Computed values

Au1 Cu4 Sn1 [F-43m, #216]; PET-OMat-S (machine-learned potential); GH: 31.28 GPa; polycrystalline Young's modulus (Hill): 86.01 GPa; C11: 148.9 GPa; C12: 97.59 GPa; C44: 35.73 GPa; ν (Hill average): 0.375
As1 Bi1 O6 Sr1 [P312, #149], +2.4% biaxial strain in the (0001) plane, other dimensions held; PET-OMAD-S (machine-learned potential); E_strain: 14.74 meV per atom; average of the two in-plane principal stresses (tension taken as positive): 6.544 GPa
C3 N1 Ti4 [Pm-3m, #221]; DFT-PBEsol; V/N: 10 Å³ per atom
Al1 B2 Ga1 N4 [R3m, #160], at 20 GPa; DFT-HSE06; calculated Eg (direct): 5.343 eV
ordered MgS0.25Te0.75 [Cm, #8], +2% biaxial strain in the (001) plane; GLLB-SC; calculated Eg (direct): 3.755 eV
TaVSi2As2 [P4mm]; WC; V/N: 15 Å³ per atom
YMg2SbO6 [R3]; SevenNet-0 (machine-learned potential); GH: 71.29 GPa; polycrystalline Young's modulus (Hill): 183.2 GPa; C11: 244.0 GPa; C12: 106.5 GPa; C13: 89.91 GPa; C33: 219.0 GPa
Mg2Zn2S3Te [Cmmm], on the lattice of Mg2Cd2S3Te; PET-OMat-S (machine-learned potential); lowest Γ-point phonon frequency excluding acoustic modes (imaginary reported as negative): -135.4 1/cm
ordered Ga0.5Al0.5N [P3m1, #156]; MS2; relative total energy (R3m phase taken as zero): -11.11 meV per atom
BiSbO3 [Pna21], +1.5% uniaxial strain along [100]; DFT-PBEsol; lowest Γ-point phonon frequency excluding acoustic modes (imaginary reported as negative): 33.37 1/cm; mean high-frequency relative permittivity: 5.696; mean long-wavelength refractive index: 2.387
wurtzite BeO [P63mc], -2.25% uniaxial strain along [0001]; WC; V/N: 7 Å³ per atom [experiment: unstrained BeO (P63mc): volume = 6.90 Å³/atom (diffraction)]
InGaPAs [R3m], -4.5% biaxial strain in the (0001) plane, other dimensions held; DFT-PBEsol; E_strain: 54.03 meV per atom; average of the two in-plane principal stresses (tension taken as positive): -8.840 GPa
Al3 Co2 Cu1 [Cmmm, #65]; PET-OMat-S (machine-learned potential); formation energy: -0.5 eV/atom
C1 Nb1 Zr2 [Cmcm, #63]; DFT-r2SCAN; V/N: 17 Å³ per atom
Au2 Hg1 Sc1 Si2 [P-6m2, #187]; WC; density of states within about 0.2 eV of the Fermi energy: 0.313 states/eV per atom
Ge1 P6 Si2 Zn3 [C2, #5]; DFT-PBEsol; formation energy: -0.2 eV/atom
Ag1 Cu1 [P-6m2, #187]; DFT-r2SCAN; formation energy: 0.1 eV/atom
Er1 Ir1 Si3 [I4mm, #107]; SevenNet-0 (machine-learned potential); formation energy: -0.8 eV/atom
Mo4RhPt3 [Amm2]; DFT-HSE06; calculated E_gap: 0.0 eV
KOsF6 [R-3m]; DFT-r2SCAN; formation energy: -2.4 eV/atom
Cd3 Hg2 Se1 Te4 [I-4m2, #119]; SG4; GH: 13.07 GPa; polycrystalline Young's modulus (Hill): 35.56 GPa; C11: 65.41 GPa; C12: 26.32 GPa; C13: 37.14 GPa; C33: 51.42 GPa
Ge9 Pb1 [I-4m2, #119]; optPBE-vdW; formation energy: 0.1 eV/atom
SrMgC2O6 [R-3], +1% biaxial strain in the (0001) plane; DFT-PBEsol; E_strain: 1.304 meV per atom; average of the two in-plane principal stresses (tension taken as positive): 1.827 GPa
F2 O1 Th1 [Pmmn, #59]; SevenNet-0+D3(BJ) (machine-learned potential) (remark: without LO-TO splitting); highest Γ-point phonon frequency: 535 1/cm